DFT results

Compound, Symmetry, Case, Theory, Remark, Result, experiment
trigonal CdCu₂O₃, P3m1, -0.8% biaxial strain in the (0001) plane, PBEsol, -, strain component in the direction normal to (0001) 0.838 %, -
antiperovskite Sr3SnO, Pm-3m, -, PBE0, -, calculated lowest direct bandgap 0.343 eV, -
WVS2Te2, P-6m2, -, PBE, -, magnetic moment 0.15 μ_B/atom, -
WMoSe₄, -, free-standing 2D crystal, PBEsol, doubtful, average electron effective mass 0.50 m_0, -
cubic ZnCd₃O₄, P-43m, -, PW91, -, calculated energy gap 0.00 eV, "ZnCd3O4 (alloy, Fm-3m): optical gap = 2.8 eV"
rock-salt HfN, -, -, PBEsol, without LO-TO splitting, maximum zone-center phonon frequency (no LO-TO splitting) 512 cm-1, -
hexagonal TlSe, P6₃/mmc, "+1% biaxial strain in the (0001) plane, other dimensions held", PET-OMAD-S (machine-learned potential), -, "strain energy 1.580 meV per atom; average in-plane normal stress (+ tensile, − compressive) 0.730 GPa", -
TaNb2C3, Immm, -, r²SCAN, -, DOS within ~0.2 eV of E_F 0.323 states/eV per atom, -
trigonal TaWS₂Se₂, P3m1, -, PBE+D3(BJ), -, formation enthalpy -0.85 eV atom⁻¹, -
orthorhombic HfGeSi, Fdd2, at 1.5 GPa, PBE, -, DOS within ~0.2 eV of E_F 0.312 states/eV per atom, -
Hf2TiVO8, P-42m, -, MACE-MPA-0 (machine-learned potential), without LO-TO splitting, maximum zone-center phonon frequency (no LO-TO splitting) 765 cm-1, -
SrPbTi2O6, I-42m, +0.75% biaxial strain in the (110) plane, SevenNet-0 (machine-learned potential), -, "strain energy -5.057 meV per atom; average in-plane normal stress (+ tensile, − compressive) -0.398 GPa", -
Pt3Al, Pm-3m, -, PBEsol, -, average volume per atom 14.5 Å³/atom, -
In3AlN4, Cm, +1.5% biaxial strain in the (001) plane, GFN1-xTB (tight binding), -, "strain energy 2.710 meV per atom; average in-plane normal stress (+ tensile, − compressive) 1.754 GPa", -
monoclinic Zn₂SiGeP₄, Pc, -, MACE-MPA-0 (machine-learned potential), -, formation enthalpy -0.27 eV atom⁻¹, -
trigonal In₃GaTeSe₃, P3m1, -, PET-OMat-S+D3(BJ) (machine-learned potential), -, lowest q = 0 optical phonon frequency ν_opt (minus sign if imaginary) 21.13 cm-1, -